Simulation summary

DFT (PBE) gives FeCo3Se8 (iron cobalt selenide) in R-3, rhombohedral a magnetic moment of 0.22 μB/atom.

vdW-DF2 gives intermetallic Co3Ag in P-6m2, hexagonal a magnetic moment of 1.20 μB/atom.

DFT (r2SCAN) predicts that NaFeTi2F11 (sodium iron titanium fluoride) in C2/m, monoclinic has a magnetic moment of 0.27 μB/atom.

DFT (PBEsol) gives intermetallic FeCoPt in Imm2, orthorhombic (+2% [010] uniaxial strain, lateral dimensions fixed) a magnetic moment of 1.59 μB/atom.

DFT (r2SCAN) predicts that β-FeB in Pnma, orthorhombic ((001) in-plane biaxial strain of -1%) has a magnetic moment of 0.97 μB/atom. In experiments on unstrained FeB (FeB type, Pnma), the saturation moment per atom is 0.56 μB (bulk magnetic measurements).

revPBE predicts that FePb2TaO6 (iron lead tantalum oxide) in Fm-3m, cubic (remark: not the ground state) has a magnetic moment of 0.50 μB/atom.

DFT (PBEsol) gives CrAu4 in I4/m (-0.5% uniaxial strain along [100]) a magnetic moment of 0.76 μB/atom.

DFT (PBE) predicts that Mn4SiGe3 in R3 (+1.5% biaxial strain in the (11-20) plane) has a magnetic moment of 0.98 μB/atom.

DFT (PBE) gives ScAu2CrO4 (scandium gold chromium oxide) in P-3m1, trigonal a magnetic moment of 0.38 μB/atom.

DFT (PBE) predicts that Hf4RhNi in F-43m has a magnetic moment of 0.00 μB/atom.

AM05 gives Mn3Ge (manganese germanide) in P6_3/mmc, hexagonal a magnetic moment of 1.09 μB/atom. Measurements on Mn3Ge (D0_22, I4/mmm) find a saturation moment per atom of 0.23 μB (298 K, composition Mn3.4Ge).

TPSS gives rutile-type VF2 ((001) in-plane biaxial strain of -0.5%) a magnetic moment of 1.00 μB/atom.

DFT (PBEsol) predicts that Cr2Nb4C3 (chromium niobium carbide) in P-3m1, trigonal (at the lattice parameters of Ta2Nb4C3) has a magnetic moment of 0.00 μB/atom.

HSEsol gives CrAsO4 in Cmcm, orthorhombic (remark: not the ground state) a magnetic moment of 0.50 μB/atom.

DFT (PBEsol) predicts that Fe3SeO6 in R3, rhombohedral has a magnetic moment of 0.44 μB/atom.

DFT (PBEsol) predicts that intermetallic CoNiZnSn in P4mm, tetragonal (+2.4% biaxial strain parallel to (001), zero out-of-plane strain) has a magnetic moment of 0.18 μB/atom.

DFT (PBE) gives intermetallic Sr2Fe3Au6 in R-3c, rhombohedral a magnetic moment of 0.00 μB/atom.

mBJ gives SrFe2HfO6 (strontium iron hafnium oxide) in R3, rhombohedral ((0001) in-plane biaxial strain of +1%) a magnetic moment of 0.00 μB/atom.

DFT (PBE) gives NaLuVO4 (sodium lutetium vanadium oxide) in I4mm, tetragonal a magnetic moment of 0.12 μB/atom.

MS2 gives Sr2CuWO6 (strontium copper tungsten oxide) in Fm-3m, cubic a magnetic moment of 0.10 μB/atom.

DFT (r2SCAN) gives intermetallic CoPtCu in P3m1, trigonal (remark: not the ground state) a magnetic moment of 0.00 μB/atom.

DFT (r2SCAN) predicts that Ca2RuO4 (calcium ruthenium oxide) in Cmce, orthorhombic ((001) in-plane biaxial strain of -2%) has a magnetic moment of 0.29 μB/atom.

PBE+U predicts that K2MnSe2O7 in P-421m has a magnetic moment of 0.00 μB/atom.

DFT (PBEsol) gives Sr2TiCoO6 (strontium titanium cobalt oxide) in P4/mmm, tetragonal (uniaxial strain ∥ [001]: +3%) (remark: doubtful: the k-mesh, or the interpolation on it, may be too coarse) a magnetic moment of 0.17 μB/atom.

DFT (PBE) predicts that intermetallic MnFePtCo5 in Pmmm, orthorhombic has a magnetic moment of 1.80 μB/atom.

DFT (r2SCAN) predicts that BaMnO3 (barium manganese oxide) in P6_3mc, hexagonal has a magnetic moment of 0.60 μB/atom.

PBE+U gives SrCdCr4O8 (strontium cadmium chromium oxide) in Immm, orthorhombic a magnetic moment of 0.86 μB/atom.

DFT (LDA) gives intermetallic NiPt in P2, monoclinic a magnetic moment of 0.49 μB/atom. In the lab, Ni0.5Pt0.5 (alloy, Fm-3m) shows a saturation moment per atom of 0.22 μB (average moment per atom).

DFT (PBE) predicts that Fe2GeSi in P-6m2, hexagonal ((0001) in-plane biaxial strain of +2%) has a magnetic moment of 0.54 μB/atom. Experimentally, unstrained FeSi0.5Ge0.5 (alloy, cubic FeSi type, P213) has a saturation moment per atom of 0.1 μB (polycrystal, 5 K, spontaneous moment, SQUID magnetometry).

DFT (r2SCAN) gives Rb6MnO4 in P63mc (remark: not the ground state) a magnetic moment of 0.45 μB/atom.

DFT (PBE) predicts that L10 PdMn in P4/mmm, tetragonal (remark: not the ground state) has a magnetic moment of 2.22 μB/atom.

DFT (r2SCAN) gives intermetallic CoAl in Pmm2, orthorhombic (relaxed from Pm) a magnetic moment of 0.59 μB/atom.